DFT results

Calculations on intermetallic Pt2NiAgCo8 in P2/m (uniaxial [010] strain of +2%) with DFT-r2SCAN yield a calculated band gap of 0.00 eV. Calculations on wolframite-type NiMoO4 (uniaxial [010] strain of -0.8%) with DFT-HSE06 yield a calculated band gap of 3.07 eV. When unstrained NiMoO4 (P2/c) is measured, the band gap is 1.7 eV (polycrystal, 295 K, optical reflectance edge). Calculations on SrNb2O6 in P-31m with BLYP yield a calculated band gap of 3.60 eV. In the lab, SrNb2O6 (P21/c) shows a band gap of 4.18 eV (powder, UV-vis diffuse reflectance absorption edge). With WC, we obtain for intermetallic Co2ZnSn4 in R-3m a calculated band gap of 0.00 eV. Calculations on ZnAt2 in I-42d with DFT-HSE06 yield a calculated band gap of 2.85 eV. Calculations on the magnesium boride MgB4 in Pnma with DFT-r2SCAN yield a calculated band gap of 0.44 eV. With DFT-HSE06, we obtain for intermetallic RuNi2Cu3 in Pm ((010) in-plane biaxial strain of +2%) a calculated band gap of 0.00 eV. With SOGGA11, we obtain for Co4Ni5Pt in Amm2 (+5.4% shear strain between [100] and [001]) a calculated band gap of 0.00 eV. With evGW@r²SCAN, we obtain for CsAuHgO2 in Cmme a calculated band gap of 2.63 eV. Calculations on intermetallic Ni2AuSn in Ama2 (external pressure of 4 GPa) with DFT-HSE06 yield a calculated band gap of 0.00 eV. Calculations on CCl3F3Si in C2/m with HSE06+D3 yield a calculated band gap of 7.87 eV. With DFT-PBEsol, we obtain for the potassium lithium zinc oxide KLiZnO2 in C2/m (uniaxial [001] strain of +3.6%) a calculated band gap of 2.25 eV.